DFT results

Compound & Space group & experiment & Theory & Formation energy per atom [eV per atom] \\
\hline
lead telluride & P6$_{3}$/mmc, No. 194 & PbTe (Fm-3m): formation enthalpy = -70.6 kJ/mol (at 298 K) & PET-OMAD-S (machine-learned potential) & -0.3 \\